| Formula | Symmetry | Theory | Result | experiment |
|---|---|---|---|---|
| Mo | - | vdW-DF3-opt2 | aggregate shear modulus 122 GPa; Young's modulus of a randomly oriented polycrystal 319 GPa; orientation-averaged Poisson's ratio 0.305; elastic constant C11 481 GPa; elastic constant C12 169 GPa; elastic constant C13 169 GPa | shear modulus = 126 GPa (bcc), Young's modulus = 343 GPa (bcc), Poisson's ratio = 0.3 (bcc, polycrystal, from sound speeds), C11 = 460 GPa (single crystal, 293 K, ultrasonic), C12 = 176 GPa (bcc) |
| wurtzite AlN | P63mc | BEEF-vdW | compression modulus 193 GPa | bulk modulus = 208 GPa (wurtzite) |
| Na5Al3F14 | P4/mnc | HSE06 | heat of formation -3.39 eV atom⁻¹ | formation enthalpy = -7580 kJ/mol (298 K, thermochemical tables) |
| marcasite-type FeSe2 | Pnnm | AM05 | longitudinal acoustic velocity (vL) 6.08 km s⁻¹; transverse sound velocity 3.72 km s⁻¹; θD 485 K | Debye temperature = 366 K (calorimetric, near 0 K, from T^3 law) |